[r2SCAN meta-GGA] Zr2HgPbN in P-3m1: crystallographic density Dx = 9.90 g cm⁻³, cohesive energy (E_coh) = 4.77 eV/atom, density of states at the Fermi level = 0.274 per eV per atom
[HSE06 hybrid DFT] MgSnO3 in Pnma: calculated electronic band gap = 3.99 eV; vs measured: MgSnO3 (phase not stated): optical gap 3.38 eV (film, direct allowed, spray-deposited from 1:1 Mg:Sn solution, annealed at 500 C, Tauc plot)
[DFT (PBE)] SrPtGe in Pnma: total magnetic moment per atom = 0.00 μ_B/atom
[r2SCAN+rVV10] FrPaO3 in Pm-3m, (100) surface: E_vac − E_VBM = 4.28 eV
[r2SCAN meta-GGA] Na2PbHg3Cl12 in C2/m: crystallographic density Dx = 4.09 g cm⁻³, E_compound − E_competing phases = 9 meV/atom, cohesive energy (E_coh) = 2.32 eV/atom
[vdW-DF3-opt2] TbGaI in P-3m1: E_form = -1.08 eV/atom
[r2SCAN meta-GGA] LiYPd2 in Fm-3m, (111) surface: surface energy σ = 1.10 J/m^2
[r2SCAN+rVV10] ordered Ga0.5Al0.5Sb in I-42d: mean atomic volume = 28.8 A^3/atom
[HSE06 hybrid DFT] vacancy-ordered double perovskite Cs2PdBr6: calculated electronic band gap = 1.48 eV; vs measured: band gap 1.6 eV
[r2SCAN+rVV10] YOF in R-3m: mean atomic volume = 14.2 A^3/atom; vs measured: volume 13.10 Å³/atom (diffraction)
[RPBE against the same mixture] Zr3Sn2C2 in P-3m1, compare: mixture: energy above the competing-phase mixture (RPBE) = 43 meV/atom
[VASP (PBEsol, Makov-Payne)] Si-doped AlGaN (30% Al, [Si] = 10^19 cm⁻³) grown at 750 °C with Δμ(N) = −1 eV (remark: the most electrons that any dose of the donor gives): log₁₀(doping limit/cm⁻³) = 20.28
[our DFT code (PBEsol)] Al2O3: the α-Al2O3(0001) surface with 2 Al and 2 F added, and 1 O removed, structure 917408: energy relative to the starting structure = 0.54 eV
[r2SCAN meta-GGA] Zr4Cu3Ge8 in P-42m: crystallographic density Dx = 7.26 g cm⁻³, cohesive energy (E_coh) = 4.84 eV/atom, density of states at the Fermi level = 0.505 per eV per atom
[r2SCAN meta-GGA] LiAu(IO3)4 in C2: E_form = -0.43 eV/atom
[r2SCAN meta-GGA] elpasolite Rb2NaAlF6: mean atomic volume = 14.2 A^3/atom
[r2SCAN meta-GGA] Rb3K5Nb8N16 in P1: total magnetic moment per atom = 0.00 μ_B/atom
[RPBE] Mg4Cu3As4 in P-42m, (001) surface: ΔE_H (RPBE) = 0.39 eV
[evGW0] KBCl4 in P21: calculated electronic band gap = 9.53 eV
[r2SCAN meta-GGA] Ba2NiSi in P-6m2, (11-20)-oriented surface: surface energy σ = 0.57 J/m^2
[DFT (PBE)] orthorhombic MnFeP: mean atomic volume = 11.2 A^3/atom
[r2SCAN meta-GGA] TiP-type ZrAs: E_form = -1.33 eV/atom
[DFT (PBE)] RbTa2Se4 in P-6m2, (0001)-oriented surface: surface energy σ = 0.24 J/m^2
[r2SCAN meta-GGA] LiCl·H2O in Cmcm: E_form = -1.48 eV/atom; vs measured: formation enthalpy -712.5 kJ/mol for LiH2ClO, or -1.477 eV/atom (powder, 298.15 K, National Bureau of Standards evaluation of thermochemical measurements)
[r2SCAN+rVV10] PbMg2I6 in P-31m: crystallographic density Dx = 5.01 g cm⁻³, E_compound − E_competing phases = 15 meV/atom, cohesive energy (E_coh) = 2.76 eV/atom
[r2SCAN meta-GGA] Sr2SF2 in P-3m1: total magnetic moment per atom = 0.00 μ_B/atom
[r2SCAN+rVV10] TlSbF8 in P-1: me* = 0.76 m₀
[HSE06 hybrid DFT] LaTeI in P21/c: calculated electronic band gap = 2.35 eV
[r2SCAN meta-GGA] GdScPd in P-62m: maximum magnetic moment on an individual atom = 7.20 μB, magnetization = 1.35 T, Fermi-level spin polarization magnitude = 28 %, ferromagnetic stabilization energy relative to the lowest competing magnetic order = 26 meV per magnetic atom
[our DFT code (PBEsol)] Si: the Si(001) surface with 1 F, 1 Si and 1 H added, structure 91bb18: energy relative to the starting structure = -0.61 eV
[HSE06 hybrid DFT] zinc-blende GaP in F-43m: calculated electronic band gap = 2.28 eV; vs measured: band gap 2.26 eV (approximate)
[r2SCAN+rVV10] RbPtGe2Sb in I4mm: total magnetic moment per atom = 0.00 μ_B/atom